formula, symmetry, case, theory, remark, enthalpy of formation [eV per atom], measured
Ca2MnVO6, P4/mmm, -, DFT (PBE), -, -2.52, -
M'-YTaO4, -, -, MACE-MPA-0+D3(BJ) (machine-learned potential), -, -3.48, "formation enthalpy = -2067 kJ/mol (M' monoclinic, powder, 298 K, oxide melt solution calorimetry with literature oxide enthalpies)"
SbS2F, P42/mmc, -, DFT (PBEsol), -, -0.18, -
Cd2LaSbO6, R-3, -, WC, doubtful: it includes the strain energy of another functional's geometry, -1.84, -
Sr2ZrNbO6, P4/mmm, -, vdW-DF-cx, doubtful: it includes the strain energy of another functional's geometry, -3.31, -
InTe, R3m, -, PBE+D3(BJ), -, -0.27, "InTe (I4/mcm): formation enthalpy = -17.2 kcal/mol, or -0.373 eV/atom (298 K)"
4H-ZnS, P63mc, -, r2SCAN meta-GGA, -, -0.98, "ZnS (zinc blende, F-43m): formation enthalpy = -49.2 kcal/mol (298 K)"
Co2AgCu, Cm, -, BLYP, doubtful: it includes the strain energy of another functional's geometry, 0.36, -
GdYN2, P4/mmm, -, MACE-MPA-0 (machine-learned potential), -, -1.69, -
Ga2PAs, Pm, Pm order with 44% unlike pairs, r²SCAN+D3(BJ), doubtful: it includes the strain energy of another functional's geometry, -0.47, -
Sn3Ge4Te7, C2/m, -, revTPSS, doubtful: it includes the strain energy of another functional's geometry, -0.19, -
B6P5N, P31m, -, DFT (PBE), -, -0.37, -